* Hg4Zn2S3Te3 [Pm]: PET-OMAD-S (machine-learned potential) volume 27 Å3/atom
* GeSi2N4 [Cc], C replacing N (site 2 of 4), 12.5% C doping: GGA-PBE length of lattice vector a 6.616 Å, unit cell dimension b 9.585 Å, c-axis lattice parameter 5.628 Å, average distance from the dopant site to its 3 nearest neighbors 1.854 Å, volumetric strain based on volume per atom 2.176 %
* Hf2TiN3 [Immm], (001) surface, 4.7 Å thick film: GGA-PBEsol specific surface energy 3.2 J/m^2
* Ga5AlSb3P3 [Cm]: PET-MAD-S 1.6 (machine-learned potential) volume 24 Å3/atom
* Mg2HgZnO4 [Amm2], (010) surface, 8.0 Å thick film: r²SCAN+rVV10 (remark: doubtful: the cells may differ in a second way, such as a distortion that only some of them made, so their differences needn't come from the stated change) specific surface energy 1.8 J/m^2
* wurtzite AlAs [P63mc], neutral Al vacancy, 36-atom cell: r²SCAN (remark: doubtful: the moment doesn't fit the electron count, so bands are partly filled on this k-mesh) calculated largest eigenvalue gap in the neighborhood of the Fermi level 1.717 eV, calculated E_gap (HOMO-LUMO) 0.000 eV [experiment: undoped AlAs (zinc blende, F-43m): band gap = 2.1 eV (photoresponse of surface barrier contact)]
* SrCaTiMnO6 [Pmmm]: GGA-PBEsol volume 11 Å3/atom
* ScIn3C3 [P-6m2], (11-20) surface, 9.5 Å thick film: GGA-PBEsol work function Φ 3.6 eV